According to GGA-PBEsol, trigonal YAlN2 [P3m1] ((0001) plane strained biaxially by -3%) has a compression modulus of 152 GPa. At the GGA-PBEsol level, SrAlGeH [P3m1] shows an electron effective mass m* of 0.22 m₀. According to PET-OMat-S (machine-learned potential), cubic ZnCu2Ge [Fm-3m] has a cell volume per atom of 13.9 A^3/atom. At the GGA-PBEsol level, TiNbMoAl5 [P4/mmm] shows a density of states within about 0.2 eV of the Fermi energy of 0.598 states/eV per atom. According to LDA, cubic Sr4Cl7F [P-43m] (remark: doubtful: the cell and its end members may not have kept one structure) has a mixing enthalpy with respect to Fm-3m SrF2 and Fm-3m SrCl2 of 66.98 meV per atom. At the GGA-PBEsol level, Cr3Si-type Nb3Sb shows a density of 9.272 g cm⁻³, a mean NN distance of 2.695 Å, a unit-cell edge length a of 5.235 Å and an average distance d_avg from Sb to the 12 nearest atoms of 2.926 Å. Experimentally, it has a density of 9.126 g/cm³ (β-W) and a = 5.262 Å (A15). According to GGA-PBEsol, cubic TiSi3Ru4 [Im-3m] has a compression modulus of 277 GPa. According to PET-MAD-S 1.6 (machine-learned potential), MgAl2O4 spinel has a κl,avg (300 K) of 33.24 W/mK and a mean κ_lat of the monoisotopic crystal at T = 300 K of 33.72 W/mK. Experimentally, it has a thermal conductivity of 14.6 W/(m K) (spinel, 300 K). At the HSE06 level, tetragonal rutile SnO2 (initial symmetry Pnnm) shows a theoretical band gap of 2.36 eV. As measured, it has a band gap of 3.6 eV (300 K, optical). According to GGA-PBE, cubic ZrTa3C4 [Pm-3m] has an E_f of -0.74 eV atom⁻¹. According to WC, L12 Ag3Au (remark: doubtful) has a density of states within about 0.2 eV of the Fermi energy of 0.314 states/eV per atom and a Fermi velocity averaged over the Fermi surface of 10.27 10⁵ m/s. At the GGA-PBEsol level, cubic Cr3Ga [Pm-3n] shows a polycrystalline Poisson's ratio ν (Hill average) of 0.270, an isotropic aggregate VP of 7.186 km s⁻¹, a polycrystalline shear wave velocity of 4.035 km s⁻¹ and an elastic-constant Debye temperature TD of 589.6 K. At the GGA-PBE level, tetragonal MgF2 shows a cell volume per atom of 11.6 A^3/atom. When it is measured, the volume is 10.88 Å³/atom (diffraction). According to PET-OMat-S (machine-learned potential), trigonal TiTa2C3 [P-3m1] has a cell volume per atom of 10.9 A^3/atom. According to PET-MAD-S 1.6 (machine-learned potential), hexagonal TiWRuC [P-6m2] has a G_Hill of 103.4 GPa, an isotropic Young's modulus in the Voigt–Reuss–Hill (VRH) scheme of 273.2 GPa, a second-order elastic constant C11 of 426.9 GPa, a second-order elastic constant C12 of 136.0 GPa, a second-order elastic constant C13 of 173.5 GPa and a second-order elastic constant C33 of 470.8 GPa. According to PBEsol+U, trigonal BeZn2S2Se [P3m1] ((0001) plane strained biaxially by -1.5%) has an E_strained − E_unstrained of 4.664 meV per atom and a mean in-plane normal stress in the tension-positive convention of -2.370 GPa.